Simulation summary

According to HSE06+D3(BJ), tetragonal NiCa2O3Br in P4/nmm, tetragonal has a volume of 14.2 Å³ per atom.

According to DFT-PBEsol, trigonal Hf4Si2CO in P-3m1, trigonal has a volume of 14.8 Å³ per atom.

According to PET-MAD-S 1.6 (machine-learned potential), trigonal AlAgBaF6 in P312, trigonal (at 6 GPa) has a volume of 14.7 Å³ per atom.

According to SevenNet-0 (machine-learned potential), ZrRuSi in Pnma has a volume of 16.4 Å³ per atom. As measured, ZrRuSi (P-62m) has a volume of 15.78 Å³/atom (diffraction).

At the DFT-PBEsol level, LiPbTeF in P4/nmm shows a volume of 21.4 Å³ per atom.

According to DFT (LDA), orthorhombic Co3Rh in Imm2, orthorhombic has a volume of 11.0 Å³ per atom.

According to DFT-r2SCAN, orthorhombic lead titanium oxide in Amm2, orthorhombic has a volume of 12.6 Å³ per atom. In experiments on PbTiO3 (P4mm), the volume is 12.62 Å³/atom (298 K, diffraction).

At the BEEF-vdW level, TaSn4S6Se4 in P3m1 shows a volume of 26.1 Å³ per atom.

At the DFT-r2SCAN level, Ti6In2O in Fm-3m shows a volume of 16.1 Å³ per atom.

At the PET-OMat-S (machine-learned potential) level, monoclinic Mo2V in P2_1/m, monoclinic shows a volume of 15.0 Å³ per atom.

According to PET-OMat-S (machine-learned potential), Au2Al2C3 in R3m (at 3 GPa) has a volume of 13.3 Å³ per atom.

At the EAM (force field) level, monoclinic Ag3W5 in C2/m, monoclinic shows a volume of 17.0 Å³ per atom.